Crystal & Space group & Case & Method & Remark & Result & expt. \\
\hline
KH$_2$PO$_3$S & Cm, No. 8 & +2% isotropic strain within the (100) plane & PBEsol & doubtful & hole conductivity effective mass (directional harmonic mean) 7.454 m_e & - \\
AuPtCd$_2$Pb$_2$ & F222, No. 22 & - & AM05 & - & atomic volume 22.3 Å^3/atom & - \\
BiTeI & - & 2D form, ε$_{biax}$ = +2% in plane & MACE-MPA-0 (machine-learned potential) & - & strain energy E$_s$ 4.257 meV per atom; mean normal membrane stress (tension positive) 0.577 N/m & - \\
ordered SnS$_{1.5}$Se$_{0.5}$ & P3m1, No. 156 & - & MACE-MPA-0 (machine-learned potential) & doubtful: it includes the strain energy of another functional's geometry & formation enthalpy -0.35 eV atom⁻¹ & - \\
Be$_2$Ir$_4$GaAl & R$\bar{3}$m, No. 166 & -1.6% isotropic strain within the (0001) plane & PET-OMat-S (machine-learned potential) & - & strain energy E$_s$ 7.736 meV per atom; direction-averaged in-plane stress σ$_{ip}$ (positive for tension) -6.210 GPa & - \\
MoPtNiAl3 & Amm2 & +2.4% uniaxial strain along [100], other dimensions held & r2SCAN & - & electronic DOS in a window of about ±0.2 eV centered on the Fermi energy 0.481 states/eV per atom; strain energy E$_s$ 5.546 meV per atom; uniaxial tensile stress (negative in compression) 5.645 GPa & - \\
CrMn$_3$Zn$_4$ & P4/mmm, No. 123 & - & r2SCAN & not the ground state & magnetic moment 1.71 Bohr magnetons per atom & - \\
MgScSe2I & I-4m2 & at 1.5 GPa & HSE03 & - & calculated smallest valence-to-conduction band gap at the same k-point 2.541 eV & - \\
perovskite MgGeO$_3$ & Pnma, No. 62 & +0.5% isotropic strain within the (001) plane & SevenNet-l3i5 (machine-learned potential) & - & strain energy E$_s$ 0.551 meV per atom; direction-averaged in-plane stress σ$_{ip}$ (positive for tension) 1.836 GPa & - \\
Pt & Fm$\bar{3}$m, No. 225 & - & PBE & - & atomic volume 15.6 Å^3/atom & volume 15.08 Å³/atom (diffraction) \\
Cu$_2$InGaO$_4$ & P$\bar{3}$m1, No. 164 & - & MACE-MPA-0 (machine-learned potential) & - & G$_{VRH}$ 43.82 GPa; E$_{VRH}$ 118.1 GPa; C11 176.9 GPa; C12 83.60 GPa; C13 87.22 GPa; C33 336.8 GPa & - \\
FeSi-type RuSi & P213 & +1.5% biaxial strain in the (001) plane, other dimensions held & LDA & - & strain energy E$_s$ 9.062 meV per atom; direction-averaged in-plane stress σ$_{ip}$ (positive for tension) 7.251 GPa & - \\
rhombohedral Fe$_4$NiMgO$_8$ & R3m & under 6 GPa pressure & PBE & - & atomic volume 10.3 Å^3/atom & - \\
LaYAlGaO$_6$ & R3, No. 146 & -3% isotropic strain within the (0001) plane & PBE & - & hole conductivity effective mass (directional harmonic mean) 1.611 m_e; strain energy E$_s$ 27.20 meV per atom; direction-averaged in-plane stress σ$_{ip}$ (positive for tension) -12.98 GPa & - \\
ordered Sn$_{0.5}$Ge$_{0.5}$ & Imm2, No. 44 & +1.2% [010] uniaxial strain & r2SCAN & - & calculated band gap 0.00 eV & - \\
CoNi$_2$Cu$_2$ & R3m, No. 160 & +0.75% isotropic strain within the (0001) plane & r2SCAN & - & unit-cell edge length a 2.495 Å; c-axis length 30.67 Å; density 9.140 g/cm3; mean distance to the closest neighbouring atom 2.475 Å; d$_{min}$(Cu–first shell) 2.491 Å; d$_{max}$ from Cu to its first coordination shell 2.547 Å & - \\
ordered W$_{0.5}$Mo$_{0.5}$ & Ama2, No. 40 & - & r2SCAN & - & atomic volume 16.1 Å^3/atom & - \\
Ag$_5$Pb$_2$O$_6$ & P$\bar{3}$1m, No. 162 & (11$\bar{2}$0)-plane biaxial strain: -1.5%, cell clamped out of plane & PBE & - & mean distance to the closest neighbouring atom 2.163 Å; d$_{min}$(Pb–first shell) 2.259 Å; d$_{max}$ from Pb to its first coordination shell 2.265 Å & - \\
Ca2WTeO8 & I-4 & -3% biaxial strain in the (100) plane & r2SCAN & - & strain energy E$_s$ 10.33 meV per atom; direction-averaged in-plane stress σ$_{ip}$ (positive for tension) -3.699 GPa & - \\
TiAgAl$_2$ & P4/mmm, No. 123 & at a pressure of 3 GPa & LDA & - & electronic DOS in a window of about ±0.2 eV centered on the Fermi energy 0.469 states/eV per atom; mean magnitude of the group velocity on the Fermi surface 4.664 10⁵ m/s & - \\
ZnMn2Se4 & Fd-3m & -0.5% biaxial strain in the (001) plane & PBEsol & - & atomic volume 20.3 Å^3/atom & - \\
Ni4GeSn & P-6m2 & at 5 GPa & PBEsol & - & electronic DOS in a window of about ±0.2 eV centered on the Fermi energy 0.590 states/eV per atom & - \\
ordered AlSb$_{0.6}$As$_{0.4}$ & I$\bar{4}$m2, No. 119 & - & HSE06 & - & calculated band gap 1.50 eV & - \\
MnFe & P4/mmm, No. 123 & +2.4% [001] uniaxial strain & PBEsol & doubtful & strain averaged over the two transverse directions -0.799 % & - \\
delafossite CuInO$_2$ & - & - & PET-OMAD-S (machine-learned potential) & - & minimum optical phonon frequency ω$_{min}$ at the Γ point (imaginary modes negative) 117.8 1/cm & - \\
ordered Sn$_{0.125}$Si$_{0.875}$C & Pm, No. 6 & -1.5% isotropic strain within the (001) plane & PBE & - & atomic volume 10.9 Å^3/atom & - \\
Ga$_2$O$_3$ & Ia$\bar{3}$, No. 206 & at a pressure of 20 GPa & GFN1-xTB (tight binding) & - & atomic volume 9.6 Å^3/atom & Ga2O3 (C2/m) at ambient pressure: volume 10.44 Å³/atom (273 K, diffraction) \\
IrPt$_3$Ni$_4$Si$_8$ & Pm, No. 6 & - & SevenNet-0 (machine-learned potential) & - & atomic volume 13.8 Å^3/atom & - \\
β-Si$_3$N$_4$ & - & +1.2% [1$\bar{1}$00] uniaxial strain & PET-OMat-S (machine-learned potential) & - & atomic volume 10.7 Å^3/atom & unstrained Si3N4 (P63/m): volume 10.40 Å³/atom (295 K, diffraction) \\
Si-III & - & - & SCC-DFTB (tight binding) & - & G$_{VRH}$ 59.26 GPa; E$_{VRH}$ 148.6 GPa; energy relative to the Cmcm phase 73.67 meV per atom; VRH Poisson's ratio 0.254; calculated Vickers hardness (empirical relation) 8.948 GPa; longitudinal wave speed c$_L$ in a polycrystal 8.446 km s⁻¹ & Si (Fd-3m): shear modulus 66.6 GPa (isotropic aggregate from single-crystal elastic data), Young's modulus 162 GPa, Poisson's ratio 0.23 (polycrystal), microindentation hardness 1150 kgf/mm²; Si (cubic, Fd-3m): longitudinal speed of sound 9 km/s \\
NbS$_2$ & - & 2D form & PET-OMat-S (machine-learned potential) & - & minimum optical phonon frequency ω$_{min}$ at the Γ point (imaginary modes negative) 207.3 1/cm & - \\
Eu$_2$Au$_2$Pb & P4/mbm, No. 127 & - & PBE+U & - & unit-cell edge length a 8.350 Å; c-axis length 4.064 Å & - \\